DFT results

Task: estimate the hybrid DFT (HSE06) result for Pd3Te2(0001) surface (R32, No. 155) (t_film = 5.3 Å).
Answer: theoretical band gap 0.00 eV

Q: What does vdW-DF2 give for the (11-20) surface of YSeF (P63/mmc) (3.9 Å film) (remark: doubtful: it includes the strain energy of another functional's geometry)?
A: The surface energy per unit area is 0.33 J/m^2.

Q: What does OFR2 give for InGaAl6N8 (P3m1) (remark: doubtful: it includes the strain energy of another functional's geometry)?
A: The formation energy from the elements is -1.22 eV atom⁻¹.

Q: What does DFT-LDA give for Zr2Nb2C3(11-20) surface (R-3m, No. 166) (t_film = 8.0 Å) (remark: doubtful: it includes the strain energy of another functional's geometry)?
A: The surface energy per unit area is 3.17 J/m^2.

Q: What does optB88-vdW give for Co substituting for Si (next to 3 Ge and 1 Sn) in Si2GeSn (R-3m) (1 in 16)?
A: The near-Fermi-level density of states (DOS, window half-width ≈ 0.4 eV) is 0.180 states/eV per atom.

Q: What does rVV10 give for a freestanding sheet of AsP (C2/m, No. 12) (2L)?
A: The avg. NN distance rNN is 2.339 Å, the geometric thickness (center to center of the outermost atoms) is 6.091 Å and the avg. interlayer spacing is 4.632 Å.

Task: estimate the r2SCAN+D4 result for As substituting for S in Be2SSe (P-4m2) (1 in 16).
Answer: total magnetic moment per cell 1 μ_B and largest local magnetic moment (spin contribution) 0.269 μ_B

Task: estimate the DFT (PBEsol) result for the point defect Br_O (5-fold site) in paraelectric BaAl2O4 (x_Br = 4.17%).
Answer: theoretical widest gap in the density of states around EF 2.665 eV and theoretical energy gap between occupied and unoccupied states 0.535 eV
Experimentally, BaAl2O4 (P63) has an optical gap of 6.5 eV (roughly, at 10 K, by ultraviolet excitation spectroscopy, on a powder).

Q: What does PET-OMat-S (machine-learned potential) give for Fe4Pd5(100) surface (I4/mmm, No. 139) (t_film = 8.0 Å)?
A: The surface energy per unit area is 1.70 J/m^2.

Task: estimate the DFT (r2SCAN) result for ZrMnPt2 (I4/mmm, No. 139).
Answer: formation energy from the elements -0.91 eV atom⁻¹

Q: What does hybrid DFT (HSE06) give for the (100) surface of LaIrRhAs2 (P4/nmm) (4.3 Å film)?
A: The theoretical band gap is 0.00 eV.

Task: estimate the DFT (PBEsol) result for the neutral point defect V_Sc (site 2 of 4) in Sc3ZrO (Cm, No. 8) (calculated in a cell of 30 atoms).
Answer: near-Fermi-level density of states (DOS, window half-width ≈ 0.4 eV) 1.058 states/eV per atom